compound  space group  functional  HSE06 birefringence  HSE06 refractive index  experiment
beta-K2SO4-type dibarium silicate  -  HSE06, on the structure from r²SCAN+rVV10, of the electrons alone, at long wavelengths  0.027  1.804  refractive index 1.81 (at 589 nm, least principal value, immersion)
F7KSc2  #65  HSE06, on the structure from r²SCAN, of the electrons alone, at long wavelengths  0.027  1.477  -
HfS3  P21/m  HSE06, on the structure from r²SCAN+rVV10, of the electrons alone, at long wavelengths  0.444  2.522  -
CaGe2O3  #62  HSE06, on the structure from r²SCAN+rVV10, of the electrons alone, at long wavelengths  0.033  2.087  -
InAlO3  Pnma  HSE06, on the structure from r²SCAN, of the electrons alone, at long wavelengths  0.028  1.963  -
K4Hf5O12  P-3m1  HSE06, on the structure from r²SCAN, of the electrons alone, at long wavelengths  0.013  1.868  -
CuIn2AsS2  I-4m2  HSE06, on the structure from r²SCAN+rVV10, of the electrons alone, at long wavelengths  0.011  2.913  -
lead(II) selenide  #63  HSE06, on the structure from r²SCAN+rVV10, of the electrons alone, at long wavelengths  0.854  3.821  PbSe (Fm-3m): refractive index 4.6 (at 3000 nm)
BT2  #5  HSE06, on the structure from r²SCAN+rVV10, of the electrons alone, at long wavelengths  0.043  2.135  -
spinel zinc gallium oxide  #227  HSE06, on the structure from r²SCAN, of the electrons alone, at long wavelengths  0.000  1.912  refractive index 2.074 (spinel, single crystal, at 300 nm, ellipsometry)
B20 GeRu  #198  HSE06, on the structure from r²SCAN, of the electrons alone, at long wavelengths  0.000  4.787  -
alpha-germanium monoselenide  -  HSE06, on the structure from r²SCAN+rVV10, of the electrons alone, at long wavelengths  0.200  3.500  refractive index 4.25 (at 589 nm)
O6SnTi2  #136  HSE06, on the structure from r²SCAN, of the electrons alone, at long wavelengths  0.139  2.285  -
GdGaO3  Pnma  HSE06, on the structure from r²SCAN, of the electrons alone, at long wavelengths  0.028  2.042  -
CdO9Sn3Ta2  #8  HSE06, on the structure from r²SCAN, of the electrons alone, at long wavelengths  0.102  2.179  -